{"compound": "CaAlCrO4 (calcium aluminum chromium oxide)", "space_group": "P2_1/m, No. 11", "method": "r²SCAN", "net moment [μB per atom]": 0.00}
{"compound": "9R-barium ruthenate", "space_group": "R-3m, No. 166", "method": "r²SCAN", "remark": "the magnetic order is undecided", "net moment [μB per atom]": 0.13, "experimental value": "BaRuO3 (3C cubic perovskite, Pm-3m): saturation moment per atom = 0.16 μB"}
{"compound": "TlAsTeO6", "space_group": "P-31c, No. 163", "method": "r²SCAN", "net moment [μB per atom]": 0.00}
{"compound": "RuIr8(NH3)2(AsS)8(S2)", "space_group": "P21/c", "method": "rev-vdW-DF2", "net moment [μB per atom]": 0.00}